Computed values

DFT-PBEsol run on CaSn2Bi (P4/mmm) finished: bulk modulus B = 50 GPa
DFT-PBEsol run on NiAlP (F-43m) finished: bulk modulus B = 147 GPa
DFT-PBEsol run on Li2CdPbBr6 (R3) finished: bulk modulus B = 25 GPa
AM05 run on tetragonal GaAuTe2 (#122) finished: bulk modulus B = 53 GPa
DFT-HSE06 run on trigonal SnCoCuAu (#156) finished: bulk modulus B = 100 GPa
DFT-r2SCAN run on monoclinic AlGa2P2Sb (#8) finished: bulk modulus B = 75 GPa
PET-MAD-S 1.6 (machine-learned potential) run on LaZn2InGe (Imm2) (remark: doubtful: the cell is unstable against strain in DFT) finished: bulk modulus B = 76 GPa
DFT-PBEsol run on orthorhombic CdZnPt4Sc2 (#65) (remark: doubtful: it relaxed to a cell whose proportions differ from the given one's by over 8%) finished: bulk modulus B = 173 GPa
DFT-PBEsol run on tetragonal Ni2MgSi2 (#139) finished: bulk modulus B = 132 GPa
AM05 run on RbBeSb (P-6m2) finished: bulk modulus B = 31 GPa
DFT-HSE06 run on tetragonal AuMnHf2 (#123) finished: bulk modulus B = 159 GPa
rVV10 run on rhombohedral MnTa3S8 (#166) finished: bulk modulus B = 41 GPa
MACE-MPA-0 (machine-learned potential) run on LaZnSi (I-4m2) finished: bulk modulus B = 70 GPa
DFT-PBEsol run on hexagonal Cd2Sc (#191) finished: bulk modulus B = 73 GPa
PET-OMat-S (machine-learned potential) run on tetragonal Ag5Hf (#123) finished: bulk modulus B = 90 GPa
DFT-PBEsol run on tetragonal AlGa4Sb5 (#119) finished: bulk modulus B = 52 GPa
DFT-PBEsol run on W2RhCuAl8 (P312) finished: bulk modulus B = 149 GPa
HSE12 run on tetragonal Ag2BC2 (#139) finished: bulk modulus B = 62 GPa
DFT (LDA) run on tetragonal SnGe7C2 (#119) finished: bulk modulus B = 91 GPa
DFT-PBEsol run on rhombohedral AlF3 finished: bulk modulus B = 40 GPa; vs experiment: bulk modulus = 53.06 GPa (powder, 295 K, diamond-anvil X-ray diffraction)
WC run on TiIrP (F-43m) finished: bulk modulus B = 199 GPa
DFT (LDA) run on cubic AlYLuMg (#216) finished: bulk modulus B = 65 GPa
DFT-PBEsol run on tetragonal MgSc2CSn (#123) finished: bulk modulus B = 98 GPa
PET-MAD-S 1.6 (machine-learned potential) run on trigonal Mg2CaS3 (#164) finished: bulk modulus B = 73 GPa